## nickel chloride, nanosheet
DFT (PBE) results
lowest q = 0 optical phonon frequency ν_opt (minus sign if imaginary): 163.9 cm-1

## CoRu6Mo3 (space group P3m1, #156)
DFT (PBEsol) results
N(E) within ~0.2 eV of EF: 0.976 states/eV per atom
degree of spin polarisation around EF: -0.28 %
largest on-site spin moment: 1.311 μB

## scandium phosphate (space group I-4, #82)
DFT (PBE) results
calculated band-gap energy: 5.12 eV
experimental value: ScPO4 (I41/amd): optical gap 7.0 eV (single crystal, excitonic)

## Cs3MnBr5 (space group I4/mcm)
DFT (LDA) results
largest on-site spin moment: 4.641 μB

## VMo3S2Te6 (space group Pmm2, #25), -1.5% isotropic strain within the (010) plane
rev-vdW-DF2 results
unit-cell parameter a: 3.400 Å
unit cell dimension b: 14.00 Å
lattice parameter c: 5.879 Å
ρ: 6.934 g cm⁻³
mean nearest-neighbour (NN) spacing: 2.596 Å
minimum distance from Te to its nearest neighbors: 2.645 Å

## Mg3Hg5S7Se (space group P3m1)
MACE-MPA-0 (machine-learned potential) results
lowest q = 0 optical phonon frequency ν_opt (minus sign if imaginary): 15.05 cm-1

## TiGeO4 (space group F-43m)
LAK results
E_f: -2.49 eV/atom

## cubic perovskite strontium titanate, -0.75% isotropic strain within the (001) plane
DFT (PBEsol) results
remark: doubtful
orientationally averaged effective hole mass (harmonic average): 1.136 m_0